Computed values

compound & symmetry & case & theory & remark & result & measured \\
\hline
CsSmO2 & R-3m & in the unit cell of RbSmO2 & PBEsol & - & net magnetization 1.25 μ_B/atom & - \\
CrCd3 & Pm-3m & - & WC & not the ground state & elastic modulus C12 67.73 GPa; elastic modulus C44 44.43 GPa; maximum site-projected spin moment 3.927 Bohr magnetons; Poisson's ratio (Voigt–Reuss–Hill average) 0.346; vL (polycrystal) 3.587 km s⁻¹; vt (polycrystal) 1.739 km s⁻¹ & - \\
LaMnP2 & R-3m & in the unit cell of LaTiP2 & r2SCAN & - & net magnetization 0.89 μ_B/atom & - \\
MgAl2Se4 & Ama2 & - & HSE06 & - & energy relative to the I-4 ordering 38.59 meV/atom & - \\
Pb2ZrSnO6 & P4/mmm & - & r2SCAN & - & formation energy from the elements -2.16 eV atom⁻¹ & - \\
Pb2MgSe3 & Immm & - & LDA & - & V/N 25.2 A^3/atom & - \\
Gd2CuO4 & I4/mmm & -2.4% uniaxial strain along [100] & PBEsol & - & V/N 12.4 A^3/atom & unstrained Gd2CuO4 (I4/mmm): volume 12.85 Å³/atom (diffraction) \\
Rb2ReF6 & P-3m1 & in the unit cell of K2ReF6 & PBEsol & - & net magnetization 0.33 μ_B/atom & - \\
GdCu2 & Imma & +3% isotropic strain within the (001) plane & SevenNet-l3i5 (machine-learned potential) & - & strain energy 7.547 meV/atom; avg. in-plane stress (+ = tension) 2.191 GPa & - \\
Hg2GeSiAs4 & P1 & - & PBEsol+D3 & doubtful: it includes the strain energy of another functional's geometry & energy relative to the I-4 ordering 75.44 meV/atom & - \\
FeCoPt4Ni4 & P4mm & - & r2SCAN & - & formation energy from the elements -0.13 eV atom⁻¹ & - \\
CaNiO3 & Pm-3m & - & PBEsol & doubtful & formation energy from the elements -1.56 eV atom⁻¹ & - \\
InNi4 & Immm & ferromagnetic configuration & BLYP & - & net magnetization 0.24 μ_B/atom & - \\
Mo3W3Si2 & R32 & +2% biaxial strain in the (0001) plane & HSEsol+SOC & - & theoretical Eg 0.00 eV & - \\
C12H8AuN5O3 & C2 & - & r²SCAN+D3(BJ)-ATM & - & average electronic part of the relative permittivity 2.969; isotropically averaged refractive index n(λ → ∞) 1.723 & - \\
K2CdSiTe4 & Fmm2 & +2.25% isotropic strain within the (010) plane & HSE06 & - & theoretical minimum vertical band gap 1.557 eV; hole effective mass mh* harmonically averaged over directions 0.614 m0; strain energy 4.298 meV/atom; avg. in-plane stress (+ = tension) 0.879 GPa & - \\
Ga7P6Sb & Cm & - & PET-OMAD-S (machine-learned potential) & - & formation energy from the elements -0.34 eV atom⁻¹ & - \\
C2H6Zn & P21/c & - & r²SCAN+D3(BJ) & - & hole effective mass mh* harmonically averaged over directions 1.769 m0 & - \\
TiIr2Ga & I4/mmm & - & PBEsol & - & DOS within ~0.2 eV of EF 0.254 states/eV per atom; average electron speed at the Fermi level 7.358 10⁵ m/s; G_Hill 113.4 GPa; modulus of elasticity (Hill average) 296.2 GPa; elastic modulus C11 366.4 GPa; elastic modulus C12 205.1 GPa & - \\
Li3NpO4 & Fmmm & - & r2SCAN & - & maximum site-projected spin moment 1.734 Bohr magnetons & - \\
scheelite-type NaO4I & I41/a & -1% isotropic strain within the (001) plane & PBEsol & - & εs 9.2 & unstrained NaO4I (scheelite structure, I41/a): static permittivity 6.3 (polycrystal, 298 K) \\
Hf3VFe4 & P4/mmm & - & PBEsol+DMFT & - & maximum PM-phase persistent d-shell moment 0.503 Bohr magnetons; largest instantaneous d-shell magnetic moment 1.888 Bohr magnetons; quasiparticle mass enhancement factor m*/mb 1.608 & - \\
Ta2PdSb3 & P-4m2 & - & HSE06 & - & V/N 20.0 A^3/atom & - \\
Nb2CSTe & P3m1 & - & optB88-vdW & - & formation energy from the elements -0.79 eV atom⁻¹ & - \\
ordered Sr0.25Ca0.75Mg & P4/mmm & - & mBEEF & - & formation energy from the elements -0.05 eV atom⁻¹ & - \\
GaAl4BP6 & P3m1 & - & r2SCAN & - & me* 0.22 m0 & - \\
RbKC2O2 & Cmcm & +1.5% uniaxial strain along [010] & mBJ & doubtful & hole effective mass mh* harmonically averaged over directions 4.275 m0 & - \\
Cu2ZnGeTe4 & I-4 & - & r2SCAN & doubtful: the gap is so narrow that the bands may be crossed or inverted & theoretical minimum vertical band gap 0.184 eV & - \\
W3VS6Se2 & P3m1 & at p = 2 GPa & rVV10 & - & V/N 18.4 A^3/atom & - \\
Fe4Co2PtNi3 & Amm2 & at p = 12 GPa & r2SCAN & - & theoretical Eg 0.00 eV & - \\
Nb2V3Mo & R-3m & -1% isotropic strain within the (0001) plane & r2SCAN & - & strain energy 2.871 meV/atom; avg. in-plane stress (+ = tension) -2.914 GPa & - \\
AgAlSiTe4 & I-4 & +1.6% uniaxial strain along [001] & PBEsol & - & me* 0.39 m0 & - \\